First-principles data

half-Heusler YNiSb, -1.5% uniaxial deformation along [001] by HSEsol → computed lowest direct band-gap energy E_dir 1.600 eV
2H-SiC in P63mc, +1% biaxial strain in the (10-10) plane, other dimensions held by HSE06@PBE → computed lowest direct band-gap energy E_dir 5.025 eV [measured: unstrained SiC (cubic, F-43m): smallest direct gap 6.0 eV (300 K)]
SrB2SnO6 in R-3, on the lattice of CaB2SnO6 by HSE06@PBE → computed lowest direct band-gap energy E_dir 6.813 eV
HgH2 in P42/mnm by PBE → computed lowest direct band-gap energy E_dir 2.761 eV
ordered Sc0.5Al0.5N in P4/mmm, -1% uniaxial deformation along [110] by GLLB-SC → computed lowest direct band-gap energy E_dir 2.199 eV
zinc-blende AlP in F-43m, +3.6% shear strain between [110] and [001] by GW (G₀W₀@LDA) → computed lowest direct band-gap energy E_dir 3.762 eV [measured: unstrained AlP (F-43m): smallest direct gap 3.6 eV (298 K, at zone centre)]
delafossite copper indium oxide in R-3m by GW (G₀W₀@PBE) → computed lowest direct band-gap energy E_dir 1.908 eV
GaAl2N3 in I4/mmm by GW (G₀W₀@PBE) → computed lowest direct band-gap energy E_dir 4.923 eV [measured: GaAl2N3 (alloy, P63mc): band gap 4.87 eV (film, optical transmittance and reflectance)]
B1 sodium bromide, -1.5% biaxial (110) strain at constant perpendicular cell length by GW (G₀W₀@PBE) → computed lowest direct band-gap energy E_dir 6.676 eV [measured: unstrained NaBr (NaCl structure, Fm-3m): band gap 7.5 eV (approximate value)]
BAl2N3 in P-3m1 by PBE → computed lowest direct band-gap energy E_dir 3.976 eV
niningerite (magnesium sulfide) by GW (G₀W₀@PBE) → computed lowest direct band-gap energy E_dir 5.232 eV
rock-salt silver bromide in Fm-3m, pressure: 4 GPa by HSE06 → computed lowest direct band-gap energy E_dir 4.065 eV [measured: AgBr (phase not stated) at ambient pressure: smallest direct gap 4.44 eV (4.2 K, exciton peak plus binding energy, optical absorption)]